{"compound": "AlVC₂", "space_group": "R3m", "system": "neutral H in an interstitial position (Hᵢ), 28 atoms per supercell, pure elements as reference", "method": "DFT-PBE", "remark": "doubtful: it includes the strain energy of another functional's geometry", "energy of formation [eV]": 0.33}
{"compound": "NbWTe₄", "space_group": "P6̄m2", "system": "neutral vacancy on the Te sublattice (V_Te) (next to 3 W), simulation box of 24 atoms", "method": "rev-vdW-DF2", "mean outward NN displacement Δr around the defect [Å]": -0.191, "maximum atomic displacement in the host lattice [Å]": 0.246}
{"compound": "Fe₇Co", "space_group": "I4/mmm", "system": "neutral vacancy on the Fe sublattice (V_Fe) (site 1 of 3), in-plane strain: -2.4% biaxial, plane: (001), cell size: 32 atoms, μ_Co at the Co-rich limit", "method": "MACE-MPA-0 (machine-learned potential)", "energy of formation [eV]": 1.82}
{"compound": "InAlGa2O6", "space_group": "Cm", "method": "MACE-MPA-0 (machine-learned potential)", "speed of sound (shear waves, polycrystal) [km/s]": 3.396, "ΘD (elastic) [K]": 501.4}
{"compound": "Pb₄SnSe₅", "space_group": "I4/mmm", "method": "DFT (LDA)", "lattice constant a [Å]": 4.245, "unit-cell parameter c [Å]": 30.03, "D_calc [g/cm^3]": 8.236, "mean nearest-neighbour distance [Å]": 2.983, "minimum nearest-neighbour distance [Å]": 2.942}
{"compound": "Ba₂CuO₂Cl", "space_group": "R3̄m", "system": "neutral vacancy on the Cl sublattice (V_Cl), 24 atoms per supercell, pure elements as reference", "method": "MACE-MPA-0 (machine-learned potential)", "energy of formation [eV]": 4.32}
{"compound": "Hg₄ZnCdTe₆", "space_group": "C2", "method": "DFT-PBEsol", "average volume per atom [Å³ per atom]": 29.3}
{"compound": "ordered Rb₀.₅K₀.₅WO₃", "space_group": "Fm3̄m", "method": "DFT-PBEsol", "speed of sound (shear waves, polycrystal) [km/s]": 4.096, "ΘD (elastic) [K]": 587.8}
{"compound": "(1 0 0)-oriented ordered In₀.₆Ga₀.₄As₀.₈Sb₀.₂ surface", "space_group": "Imm2", "system": "8.5 Å slab", "method": "DFT-r2SCAN", "E_vac − E_CBM [eV]": 3.89}
{"compound": "MgSnN₂ (magnesium tin nitride)", "space_group": "P3m1", "system": "(112̄0) slab, 8.6 Å slab", "method": "HSE03", "theoretical electronic band gap [eV]": 0.88, "expt.": "bulk MgSnN2 (alloy, Fm-3m): band gap = 2.3 eV"}
{"compound": "YSc2InN4", "space_group": "I-4m2", "method": "DFT-PBEsol", "lattice constant a [Å]": 4.626, "unit-cell parameter c [Å]": 9.235, "D_calc [g/cm^3]": 5.876, "mean nearest-neighbour distance [Å]": 2.237, "minimum nearest-neighbour distance [Å]": 2.194}
{"compound": "Sr2HfZrO6", "space_group": "P4/mbm", "system": "neutral Zr-on-Hf antisite, 40-atom cell", "method": "HSE06@PBE", "theoretical width of the largest electronic gap close to EF [eV]": 5.614, "theoretical electronic gap between occupied and empty levels [eV]": 5.614}
{"compound": "zircon-type bismuth vanadate", "method": "DFT-r2SCAN", "average volume per atom [Å³ per atom]": 14.4, "expt.": "volume = 14.63 Å³/atom (diffraction)"}
{"compound": "1:2 ordered perovskite barium magnesium niobate", "system": "Ti replacing Nb (Ti_Nb), dopant: Ti, 25%", "method": "DFT-r2SCAN", "lattice constant a [Å]": 5.766, "unit-cell parameter c [Å]": 7.082, "average distance from the impurity site to the 6 nearest atoms [Å]": 1.999, "per-atom volume change ΔV/V0 [%]": -0.753}
{"compound": "ZrSi₂ (zirconium disilicide)", "space_group": "C2/c", "system": "Mo replacing Zr (Mo_Zr), 1 out of 10", "method": "DFT-r2SCAN", "remark": "doubtful: it includes the strain energy of another functional's geometry", "substitution energy E_sub [eV]": 2.23}
{"compound": "WSeTe", "space_group": "P6₃mc", "system": "As replacing Te (As_Te), 1 out of 8", "method": "PBE+D3(BJ)", "theoretical width of the largest electronic gap close to EF [eV]": 0.558, "theoretical electronic gap between occupied and empty levels [eV]": 0.000}
{"compound": "Mg₂ZnSiO₅", "space_group": "Cmme", "method": "SevenNet-l3i5 (machine-learned potential)", "Hill shear modulus [GPa]": 63.58, "Young's modulus (Voigt–Reuss–Hill average) [GPa]": 166.1, "highest Gamma-point phonon wavenumber of the calculated cell [cm⁻¹]": 971.8, "VRH Poisson's ratio": 0.306, "polycrystalline longitudinal elastic wave velocity vl [km/s]": 7.753, "speed of sound (shear waves, polycrystal) [km/s]": 4.100}
{"compound": "GeBiTe₂", "space_group": "P2/m", "method": "PET-MAD-S 1.6 (machine-learned potential)", "lowest zone-centre optic mode frequency (negative when imaginary) [cm⁻¹]": -83.68}
{"compound": "(0 0 1)-oriented rock-salt silver chloride surface", "system": "5.4 Å slab", "method": "DFT-PBEsol", "mean nearest-neighbour distance [Å]": 2.662, "film thickness (nucleus to nucleus) [Å]": 3.003, "minimum nearest-neighbour distance [Å]": 2.662}
{"compound": "B20 MnSi", "space_group": "P213", "system": "(001) surface, 4.5 Å film", "method": "DFT-PBEsol", "work function [eV]": 4.47}
{"compound": "KHg2", "space_group": "Imma", "system": "(110) surface, 8.6 Å film", "method": "DFT (LDA)", "remark": "doubtful: it includes the strain energy of another functional's geometry", "surface energy σ [J/m²]": 0.41}
{"compound": "Fe2PtCo", "space_group": "Pmmm", "method": "rSCAN", "total magnetic moment per atom [μB per atom]": 1.99}
{"compound": "Hf₂Ta₃C₅", "space_group": "C2/m", "system": "neutral Ta-on-Hf antisite defect (Ta_Hf), 30 atoms per supercell, pure elements as reference", "method": "MACE-MPA-0 (machine-learned potential)", "energy of formation [eV]": 0.89}
{"compound": "(1 0 0)-oriented orthorhombic platinum silicide surface", "space_group": "Pnma", "system": "11.1 Å slab", "method": "PW91", "work function [eV]": 5.01, "expt.": "PtSi (Pnma): work function = 4.97 eV"}
{"compound": "ordered Ti₀.₅Hf₀.₅WSi₂", "space_group": "Pmm2", "system": "neutral Ti-on-Hf antisite defect (Ti_Hf), 32 atoms per supercell, pure elements as reference", "method": "revPBE", "remark": "doubtful: it includes the strain energy of another functional's geometry", "energy of formation [eV]": -0.57}
{"compound": "ZrTaC₂", "space_group": "P4/mmm", "method": "PET-OMAD-S (machine-learned potential)", "ΘD (elastic) [K]": 571.0}
{"compound": "rock-salt zirconium carbide", "method": "DFT-r2SCAN", "electronic density of states near the Fermi level (within about 0.4 eV) [states/eV per atom]": 0.140, "Hill shear modulus [GPa]": 171.4, "Young's modulus (Voigt–Reuss–Hill average) [GPa]": 412.2, "elastic stiffness c11 [GPa]": 471.6, "elastic stiffness c12 [GPa]": 110.4, "elastic stiffness c44 [GPa]": 165.5, "expt.": "shear modulus = 172 GPa (single crystal, 298 K, carbon-deficient, C/Zr 0.94-0.89), Young's modulus = 390 GPa (293 K), C11 = 470 GPa (roughly, at room temperature, from phonon dispersion curves), C12 = 98.7 GPa (rock salt, single crystal), C44 = 159.3 GPa (rock salt, single crystal)"}
{"compound": "(0 1 0)-oriented VPtNi surface", "space_group": "Imm2", "system": "5.5 Å slab", "method": "PW91", "electronic density of states near the Fermi level (within about 0.2 eV) [states/eV per atom]": 1.699}
{"compound": "CdI2-type hafnium disulfide", "method": "HSE06@PBE", "theoretical electronic band gap [eV]": 1.95, "expt.": "band gap = 1.96 eV (1T octahedral layered)"}
{"compound": "WSTe", "space_group": "R3m", "system": "2D sheet, 1-layer slab", "method": "PBE+D3(BJ)", "cleaving energy [J/m²]": 0.67}
{"compound": "L12 PtNi3", "space_group": "Pm-3m", "system": "(111) surface, 8.4 Å film", "method": "DFT-PBE", "electronic density of states near the Fermi level (within about 0.2 eV) [states/eV per atom]": 1.701, "spin polarisation near the Fermi level [%]": -74.98, "largest local spin magnetic moment μ_spin [μ_B]": 0.763}
{"compound": "PbSnI₂Br₂", "system": "2D sheet", "method": "DFT-PBEsol", "IP [eV]": 6.09}